With revTPSS, Reuss's bound, as under hydrostatic pressure, we obtain for rhombohedral potassium magnesium carbonate in R-3m a bulk modulus B_0 of 42 GPa. Experiment gives it a bulk modulus of 57 GPa (single crystal, synchrotron single-crystal XRD in a diamond-anvil cell). With PBE+D3, we obtain for Ni2SiO4 in Fd-3m (remark: D3 may have made this false) a bulk modulus B_0 of 220 GPa. When Ni2SiO4 (Fd-3m) is measured, the bulk modulus is 216 GPa (γ (spinel), adiabatic, ultrasonic). Calculations on rhombohedral praseodymium aluminate with vdW-DF2 yield a bulk modulus B_0 of 173 GPa. With vdW-DF-cx, we obtain for 1T-vanadium diselenide a bulk modulus B_0 of 44 GPa. In experiments on it, the bulk modulus is 46.5 GPa (1T trigonal, 300 K, high-pressure powder x-ray diffraction). Calculations on triclinic NaSi3BO8 in P-1 with AM05, Reuss's bound, as under hydrostatic pressure yield a bulk modulus B_0 of 60 GPa. When it is measured, the bulk modulus is 69.8 GPa (triclinic feldspar, B ordered in T1o, single crystal, 300 K, high-pressure single-crystal X-ray diffraction). Calculations on rock-salt BaO in Fm-3m with PET-OMAD, Reuss's bound at 300 K, on a structure that the potential relaxed and DFT didn't yield a bulk modulus B_0 of 66 GPa. In the lab, it shows a bulk modulus of 72 GPa (powder). With r2SCAN0, we obtain for α-beryllium hydride in Ibam a bulk modulus B_0 of 28 GPa. Calculations on geversite (platinum diantimonide) with DFT-PBEsol yield a bulk modulus B_0 of 121 GPa. With r2SCAN+rVV10, we obtain for geikielite (magnesium metatitanate) in R-3 a bulk modulus B_0 of 183 GPa. When it is measured, the bulk modulus is 161 GPa (single crystal, high-pressure single-crystal X-ray diffraction). Calculations on orthorhombic cadmium antimonide in Pbca with DFT-PBE yield a bulk modulus B_0 of 39 GPa. Calculations on silicon with r2SCAN+D3 yield a bulk modulus B_0 of 98 GPa. When Si (Fd-3m) is measured, the bulk modulus is 97.9 GPa (diamond anvil XRD). Calculations on NaBrO3 in P213 with vdW-DF3-opt2 yield a bulk modulus B_0 of 33 GPa. In the lab, NaBrO3 (P213) shows a bulk modulus of 29.71 GPa (cubic, single crystal, 300 K, Hill average of single-crystal constants, adiabatic, ultrasonic pulse). With DFT-PBE, we obtain for rock salt strontium telluride a bulk modulus B_0 of 32 GPa. In the lab, SrTe (Fm-3m) shows a bulk modulus of 40 GPa (powder, high-pressure X-ray diffraction). With vdW-DF-cx, we obtain for monoclinic Cu2GeS3 in Cc a bulk modulus B_0 of 82 GPa. Calculations on xenotime holmium orthophosphate with BLYP yield a bulk modulus B_0 of 131 GPa. Experiment gives it a bulk modulus of 152 GPa (zircon, single crystal, 300 K, high-pressure single-crystal XRD). Calculations on alpha-PbAlO(BO3) with DFT-HSE06 yield a bulk modulus B_0 of 83 GPa.